Calculated properties

SrPb$_3$ [Pm$\bar{3}$m, #221] by DFT-PBEsol -> calculated bandgap 0.00 eV [measured: band gap 0 eV (a metal, no gap)]
ferroelectric lithium niobate by DFT-PBE -> lattice constant a 5.189 Å, unit cell dimension c 14.01 Å [measured: a = 5.148, c = 13.863 Å (trigonal, 298 K)]
L21 ScCu$_2$In(110), 8.9 Å thick by DFT-PBEsol -> mean density of states in a window of roughly ±0.2 eV centred on E$_F$ 0.570 states/eV per atom
CrNiSe$_2$ [P$\bar{3}$m1, #164], N$_{\mathrm{Se}}$, 1 of 18 replaced by DFT-PBEsol -> mean density of states in a window of roughly ±0.4 eV centred on E$_F$ 0.619 states/eV per atom, spin polarization around the Fermi energy 37.67 %, net magnetic moment of the simulation cell (spin only) 19.9 Bohr magnetons, max. atomic spin moment m$_s$ 2.556 Bohr magnetons
NaAlSi(100) [P4/nmm, #129], 8.1 Å thick by DFT (LDA) -> average nearest-neighbor distance 2.656 Å, slab thickness between the outermost nuclei 6.076 Å, separation of the closest pair of atoms 2.416 Å
ZrTiO4 [I-4m2] by DFT (LDA) -> atomic volume 12.5 A^3/atom
In$_5$GaSe$_5$S [Cm, #8] by DFT (LDA) (remark: doubtful: the gap is so narrow that the bands may be inverted) -> hole conductivity effective mass (directional harmonic mean) 0.082 mₑ
ordered Ge$_{0.5}$Si$_{0.5}$O$_2$(010) [P2$_1$/c, #14], 8.7 Å thick by rigid-ion Morse (force field) -> surface energy 1.89 J/m^2
lithium zirconium nitride(10$\bar{1}$1) [P$\bar{3}$m1, #164], 10.0 Å thick by HSE06@PBE -> calculated bandgap 2.43 eV
LaAg2 [Fd-3m] by DFT-PBEsol -> lattice constant a 8.089 Å, density ρ 8.901 g/cm3, average nearest-neighbor distance 3.024 Å, mean bond length at the Ag site for 6-fold coordination 2.860 Å
Hf$_3$Ge$_2$(100) [P4/mbm, #127], 14.2 Å thick by DFT-PBEsol -> vacuum work function 3.94 eV
Mg$_2$GeSnN$_4$ [Pc, #7] by DFT (LDA) -> atomic volume 12.8 A^3/atom
WTeS [C2/m, #12], free-standing 2D crystal, 2 layers thick by PBE+D3(BJ) -> hole conductivity effective mass (directional harmonic mean) 1.533 mₑ
rock-salt indium nitride, neutral B$_{\mathrm{i}}$, 32-atom host supercell by PBE+D3(BJ) (remark: doubtful) -> mean density of states in a window of roughly ±0.4 eV centred on E$_F$ 0.075 states/eV per atom
rock-salt barium selenide(001), 16.4 Å thick by TPSS -> CBM depth below vacuum 2.34 eV [measured: BaSe (cubic, Fm-3m): electron affinity 0.95 eV (298 K)]
zinc-blende SiGe [F-43m], (110) surface, 7.9 Å film, hydrogen-capped by DFT-PBEsol -> VBM depth below vacuum 4.54 eV